First-principles data

* InN$_{5}$Sc$_{4}$ [R$\bar{3}$m], -0.75% equibiaxial strain in (0001): GGA-PBEsol elastic strain energy 2.061 meV/atom, half-trace of the in-plane stress tensor (compression negative) -3.641 GPa
* CSi [I$\bar{4}$m2], -2% equibiaxial strain in (001): GGA-PBEsol average volume per atom 10.3 A^3/atom [lab value: unstrained CSi (R3m): volume = 10.33 Å³/atom (diffraction)]
* Si2CGe [Cm], -1.5% biaxial strain in the (001) plane, other dimensions held: LDA D(E) averaged from about 0.2 eV below to about 0.2 eV above E$_{F}$ 0.346 states/eV per atom
* NiSi$_{2}$ [Fm$\bar{3}$m], (001) plane strained biaxially by +2.4%, remaining dimensions unchanged: GGA-PBE calculated energy band gap 0.00 eV
* HfSe$_{4}$Zr [C2/m], under +6.75% shear between [010] and [001]: PET-OMat-S+D3(BJ) (machine-learned potential) softest optical mode frequency at q = 0 (negative if unstable) 59.92 cm-1
* Cs$_{2}$MnTe$_{2}$ [Ibam], uniaxial strain ∥ [010]: -4.5%: LDA net magnetic moment μ 1.00 μ_B/atom
* C$_{5}$Si$_{3}$Ta$_{2}$ [R3m]: PET-OMat-S (machine-learned potential) heat of formation -0.05 eV/atom
* CdMnO$_{4}$Zn$_{2}$ [P3m1]: GGA-PBE ρ 5.458 g/cm³, mean nearest-neighbour distance 2.033 Å, lattice constant a 3.391 Å, c 11.06 Å, average distance from the Mn site to its 4 nearest neighbors 2.043 Å
* CIY, two-dimensional (2D) nanosheet: r²SCAN D(E) averaged from about 0.2 eV below to about 0.2 eV above E$_{F}$ 0.294 states/eV per atom
* GeSi$_{7}$ [P$\bar{4}$3m], +1.2% equibiaxial strain in (001): GW (G0W0 from PBE) calculated energy band gap 0.77 eV
* CsCl-type RuZr: GGA-PBE (remark: doubtful) average v$_{F}$ 6.368 10⁵ m/s
* SiCN$_{2}$H$_{5}$BrCl$_{2}$ [Pmm2]: r²SCAN calculated energy band gap 1.47 eV
* CdMnSeTe [R3m]: PET-OMat-S (machine-learned potential) (remark: not the ground state) heat of formation -0.38 eV/atom
* C$_{2}$NbTa [R$\bar{3}$m], 1.5 GPa: PET-OMat-S (machine-learned potential) softest optical mode frequency at q = 0 (negative if unstable) 95.50 cm-1
* Hf$_{3}$S$_{4}$Se$_{2}$ [P$\bar{3}$m1], P$\bar{3}$m1 ordering, 33% unlike pairs: PET-MAD-S 1.6+D3(BJ) (machine-learned potential) polycrystalline shear modulus in the Voigt-Reuss-Hill approximation 22.58 GPa, isotropic Young's modulus in the Voigt–Reuss–Hill (VRH) scheme 55.14 GPa, single-crystal elastic constant C11 131.6 GPa, single-crystal elastic constant C12 25.92 GPa, single-crystal elastic constant C13 8.55 GPa, single-crystal elastic constant C33 28.31 GPa
* CSiSnZr [P3m1]: GGA-PBEsol calculated energy band gap 0.00 eV